Calculated properties

As measured, La2O3 (P-3m1) has a band gap of 6.0 eV (approximate). With PBEsol0, we obtain for hexagonal La2O3 (P-3m1, no. 164) a computed bandgap energy of 6.0 eV.

Calculations on GaB3P4 (P-43m, no. 215) with DFT-LDA yield a computed bandgap energy of 0.4 eV.

Calculations on Sn2PbGeSi8 (Cm) with DFT (PBEsol) yield a computed bandgap energy of 0.0 eV.

Experiment gives WSSe (P3m1) an optical gap of 1.84 eV (film, 1 layer, photoluminescence band centre). With HSE06@PBE, we obtain for a 2D sheet of WSSe (P-3m1, no. 164) (N = 3 layers) a computed bandgap energy of 1.2 eV.

Calculations on NaLaTe2 (R-3m, no. 166) with HSE06@PBE yield a computed bandgap energy of 2.1 eV.

In experiments on P3N5 (amorphous), the optical gap is 5.1 eV (film, approximate value). Calculations on the (100) surface of γ-P3N5 (Imm2, no. 44) (film thickness 3.9 Å) with DFT (PBEsol) yield a computed bandgap energy of 0.0 eV.

With HSE06@PBE, we obtain for the (110) surface of CsTlClI (P4mm) (13.7 Å film) a computed bandgap energy of 3.6 eV.

With r²SCAN+rVV10, we obtain for CrN (P-6m2) a computed bandgap energy of 0.0 eV.